Simulation summary

When the (100) surface of Ni2ZrGe2 (P4/nmm) (3.8 Å film) is calculated with r2SCAN+rVV10, the workfunction is 4.6 eV.

We ran PBEsol on the (110) face of dicobalt silicide (Pnma) (8.8 Å film) and found that its workfunction is 4.8 eV.

When the neutral Y_La defect in LaYAl2 (Fm-3m) (32-atom cell) is calculated with OFR2, the electronic density of states near the Fermi level (within about 0.4 eV) is 0.471 states/eV per atom.

When the (010) face of Ga5AlP4As2 (Cm) (5.8 Å film) is calculated with r2SCAN+D3(BJ)-ATM, the ionization potential (IP) is 5.7 eV.

When the Na_Hf defect in HfTa3C2 (P-3m1) (16.7% Na) is calculated with HSE06, the electronic density of states near the Fermi level (within about 0.4 eV) is 0.321 states/eV per atom.

We ran vdW-DF3-opt2 on the P_Cu defect in Cu3AsS4 (P-43m) (1 in 12) and found that its electronic density of states near the Fermi level (within about 0.4 eV) is 0.349 states/eV per atom.

When BeNaAgSiSe4 (I-4) is calculated with PET-OMat-S (machine-learned potential), the ΔEf is -0.6 eV atom⁻¹.

When the neutral V_K defect in trigonal potassium germanium fluoride (27-atom cell) is calculated with PBEsol, the net spin magnetisation per cell is 1 μB and the largest single-site spin moment (m_max) is 0.062 μB.

When Na2AgCl3 (C2/m) is calculated with N12, the bulk modulus B is 32 GPa.

When the (100) face of Ba8Ca (I4/mmm) (19.1 Å film) is calculated with HSE06, the workfunction is 2.3 eV.

We ran SG4 on BeZn2CdSeTe3 (Cm) and found that its effective mass of electrons is 0.14 mₑ.

We ran r2SCAN on the (11-20) face of PdPbF6 (R-3m) (11.0 Å film) and found that its ionization potential (IP) is 8.7 eV.

When the Lu_Zr defect in baddeleyite (zirconium(IV) oxide) (25% Lu) is calculated with HSE06, the calculated max. energy gap near EF is 3.639 eV, the calculated highest occupied to lowest unoccupied eigenvalue gap is 1.181 eV, the net spin magnetisation per cell is 1 μB and the largest single-site spin moment (m_max) is 0.751 μB. As measured, undoped ZrO2 (P21/c) has a band gap of 5.5 eV.

When the Ga_Al defect (next to 8 Al and 6 Cr) in CrAl2 (Cmcm) (1 in 32) is calculated with r2SCAN, the energy of substitution is 0.3 eV.

When Pd3CuAu4 (Cmmm) is calculated with OFR2, the electronic density of states near the Fermi level (within about 0.4 eV) is 0.565 states/eV per atom.

When the (010) surface of VO2 (P-1) (10.0 Å film) is calculated with PBEsol, the surface energy is 0.5 J m-2.